TiSiC2 (space group P3m1), (0001) in-plane biaxial strain of +2.4%, no out-of-plane cell relaxation / GGA-PBE / ⟨dNN⟩ 1.951 Å / distance from silicon to the closest atom in its first coordination shell 1.903 Å / largest Si–ligand distance in the first coordination shell 1.988 Å
NiCO3 (space group R-3c), +4.5% shear strain between [11-20] and [1-100] / GGA-PBEsol / max. atomic spin moment ms 1.507 μB / strain energy 5.573 meV atom⁻¹ / shear stress 4.523 GPa [measured: NiCO3 (R-3c): ordered moment 1.9 μB (for Ni, at 4.5 K, by neutron diffraction, on a powder)]
ordered CoGe0.25Si0.75 (space group R3) / GGA-PBE / mean atomic volume 11.3 Å^3/atom
yttrium scandium indium nitride YSc2In2N5 (space group R3m) / r²SCAN / mean atomic volume 12.6 Å^3/atom
barium titanium tin oxide Ba2TiSnO6 (space group Fm-3m) / GGA-PBEsol (remark: doubtful) / mh* (harmonic average over directions) 1.080 m_0
ordered GeS0.5Se0.5, two-dimensional (2D) nanosheet, biaxial strain ε∥ = -2% / GGA-PBEsol / ⟨dNN⟩ 2.445 Å / out-of-plane distance between the outermost atoms 2.511 Å / distance from germanium to the closest atom in its first coordination shell 2.369 Å
ordered Hg0.5Zn0.5S (space group P3m1), (10-10) biaxial strain, ε = +0.5% / GGA-PBEsol / calculated VBM–CBM gap 0.35 eV
copper aluminum chromium sulfide CuAlCr4S8 (space group F-43m), P = 9 GPa / GGA-PBE / mean atomic volume 16.3 Å^3/atom
titanium tantalum nitride TiTaN2 (space group P-6m2), P = 2 GPa / GGA-PBEsol / calculated VBM–CBM gap 0.00 eV
Ga4PAs2Sb (space group Pm) / GGA-PBE / distance from arsenic to the closest atom in its first coordination shell 2.468 Å / largest As–ligand distance in the first coordination shell 2.527 Å
SnZn2SiO6 (space group R3), (0001) biaxial strain, ε = +1.2% / GGA-PBEsol / mean atomic volume 10.3 Å^3/atom
fluorite cadmium fluoride (space group Fm-3m), P = 8 GPa / rSCAN / me* 0.40 m_0 [measured: CdF2 (Fm-3m) at ambient pressure: electron mass 0.4 m_e]
gallium phosphide (GaP) / LDA / mean atomic volume 19.7 Å^3/atom [measured: volume 20.24 Å³/atom (diffraction)]
ReMoS2Se2 (space group Pm) / PBE+D3(BJ) / distance from selenium to the closest atom in its first coordination shell 2.499 Å / largest Se–ligand distance in the first coordination shell 2.567 Å
ordered Ga0.75Al0.25N (space group P-43m), (110) biaxial strain, ε = +1% / LDA / strain energy 2.852 meV atom⁻¹ / mean biaxial stress (tension positive) 4.310 GPa
TaW3Si8 (space group Pmmm), +3% biaxial strain in the (001) plane / GGA-PBEsol / near-Fermi-level density of states (DOS, window half-width ≈ 0.4 eV) 0.219 states/eV per atom / strain energy 34.97 meV atom⁻¹ / mean biaxial stress (tension positive) 12.93 GPa
Pb4S2SeTe (space group P2/m) / GGA-PBE (remark: without LO-TO splitting) / top zone-centre optical mode 170 cm⁻¹
magnesium hafnium zirconium silicide Mg2HfZrSi2 (space group P-3m1) / LAK (remark: doubtful: it includes the strain energy of another functional's geometry) / heat of formation -0.18 eV per atom
Sc2Fe3Ga intermetallic (space group P63/mmc) / revTPSS / near-Fermi-level density of states (DOS, window half-width ≈ 0.4 eV) 0.893 states/eV per atom / spin polarization near EF -26.11 % / max. atomic spin moment ms 1.776 μB
indium gold phosphide InAuP2 (space group P-4m2) / PBE+D3 / near-Fermi-level density of states (DOS, window half-width ≈ 0.2 eV) 0.230 states/eV per atom / average Fermi velocity 6.096 10⁵ m/s
platinum (Pt) / PET-OMAD-S (machine-learned potential) / bulk modulus K 264 GPa [measured: bulk modulus 278 GPa (compressibility)]
FePt3 intermetallic (space group P4/mmm), +1.6% [001] uniaxial strain, lateral dimensions fixed / GGA-PBEsol / net spin moment 0.00 Bohr magnetons per atom [measured: unstrained FePt3 (disordered fcc, Fm-3m): saturation moment per atom 1 μB (disordered by cold working, low temperature)]
Pb4SSe3 (space group P4/mmm) / GFN1-xTB (tight binding) / energy relative to the Pmm2 phase 8.25 meV atom⁻¹
Nd2Au2GaBi (space group P-6m2) / r²SCAN (remark: doubtful: it includes the strain energy of another functional's geometry) / heat of formation -0.78 eV per atom